Task: estimate the HSE03 result for CdZnO2 in P3m1.
Answer: theoretical band gap 1.22 eV

Q: What does GGA-PBEsol give for Ba4Cu2P3Cl3 in C2/m?
A: The lattice constant a is 17.15 Å, the lattice constant b is 4.492 Å, the lattice constant c is 9.021 Å, the density is 4.245 g/cm³, the mean distance to the nearest neighbour is 2.650 Å and the β of the conventional cell is 99.62 °.

Q: What does GLLB-SC give for K3NaS2O8 in P-3m1 (at 5 GPa) (remark: doubtful)?
A: The hole mass (harmonic mean over directions) is 5.135 m_e.

Q: What does GGA-PBEsol give for ZnCdGaAl3O8 in R3m (biaxial ε∥ = +1.5%, (0001) plane) (remark: without LO-TO splitting)?
A: The top optical phonon is 771 cm⁻¹.

Task: estimate the GGA-PBEsol result for Ta2Nb2Mo2C3 in C2/m (biaxial ε∥ = -1.5%, (001) plane).
Answer: theoretical band gap 0.00 eV

Q: What does DFT-LDA give for FeCoPtNi in Pmmm?
A: The density of states within about 0.2 eV of the Fermi level is 0.777 states/eV per atom, the mean Fermi velocity is 3.557 10⁵ m/s, the spin polarisation near the Fermi level is -28.72 % and the largest spin moment on one atom is 2.734 μB.

Q: What does PW91 give for Ti2C in Fd-3m (-1.6% biaxial strain in the (110) plane)?
A: The density of states within about 0.4 eV of the Fermi level is 0.544 states/eV per atom.

Task: estimate the MACE-MPA-0+D3(BJ) (machine-learned potential) result for InGaSeTe in P-3m1 (-1% biaxial strain in the (0001) plane).
Answer: lowest optical phonon at the zone centre (negative if imaginary) 16.47 cm⁻¹

Q: What does GGA-PBE give for Pb2ZrHfO6 in Pmm2?
A: The energy of formation is -2.54 eV per atom.

Q: What does DFT-LDA give for Sn2BiTaO6 in Fm-3m?
A: The mean electron mass is 0.30 electron masses.

Q: What does vdW-DF2 give for MgCoO2 in R-3m (at 4 GPa)?
A: The net moment is 0.75 μB per atom.

Task: estimate the DFT-LDA result for Sr2CaZr3O9 in Cmmm.
Answer: density 5.119 g/cm³, mean distance to the nearest neighbour 2.176 Å, lattice constant a 5.798 Å, lattice constant b 17.36 Å, lattice constant c 4.079 Å and mean distance from the Zr site to its 6 nearest neighbours 2.048 Å

Task: estimate the GGA-PBE result for zinc telluride in F-43m.
Answer: lattice constant a 6.180 Å, density 5.431 g/cm³, mean distance to the nearest neighbour 2.676 Å, shortest distance from Te to its first shell of neighbours 2.676 Å and longest distance from Te to its first shell of neighbours 2.676 Å
In experiments on ZnTe (F-43m), a = 6.1 Å (bulk) and the density is 5.668 g/cm³ (sphalerite).

Q: What does GGA-PBEsol give for CuAu in Pm-3m (on the lattice of CuZn)?
A: The density of states within about 0.2 eV of the Fermi level is 0.264 states/eV per atom and the mean Fermi velocity is 13.21 10⁵ m/s.

Q: What does vdW-DF-C09 give for Cu3Co in P4/mmm?
A: The net moment is 0.33 μB per atom.

Task: estimate the PET-OMAD-S (machine-learned potential) result for PdNiGe2 in P21/m (biaxial ε∥ = +2%, (001) plane).
Answer: volume 14.7 Å³ per atom

Q: What does MACE-MPA-0 (machine-learned potential) give for Mo6CoSe8 in R-3 (remark: without LO-TO splitting)?
A: The top optical phonon is 272 cm⁻¹.

Q: What does DFT-LDA give for 4H-copper (remark: doubtful: it includes the strain energy of another functional's geometry)?
A: The energy relative to the fcc structure is 5.03 meV/atom.

Q: What does SevenNet-l3i5+D3(BJ) (machine-learned potential) give for Ga4Se3S in P3m1?
A: The volume is 23.7 Å³ per atom.

Q: What does GGA-PBE give for sodium ferrite in C2/m (biaxial ε∥ = +0.75%, (001) plane)?
A: The largest spin moment on one atom is 3.808 μB, the energy relative to the unstrained cell is 0.906 meV/atom and the mean in-plane stress, positive in tension is 2.049 GPa.
When unstrained NaFeO2 (β, Pna21) is measured, the ordered moment is 4.2 μB (for Fe, 290 K).

Q: What does GGA-PBE give for AgInPCl in P3m1 (biaxial ε∥ = +4.5%, (10-10) plane) (remark: without LO-TO splitting)?
A: The top optical phonon is 322 cm⁻¹.

Task: estimate the GGA-PBEsol result for cryolite-type sodium hexafluoroyttrate in P21/c.
Answer: theoretical band gap 6.59 eV

Task: estimate the revTPSS result for iron palladium in R-3m.
Answer: net moment 1.65 μB per atom
Measurements on Fe0.5Pd0.5 (alloy, Fm-3m) find a saturation moment per atom of 1.604 μB.

Q: What does r²SCAN+rVV10 give for Sn2ZrSe3Te3 in P3m1 (remark: doubtful: it includes the strain energy of another functional's geometry)?
A: The energy of formation is -0.60 eV per atom.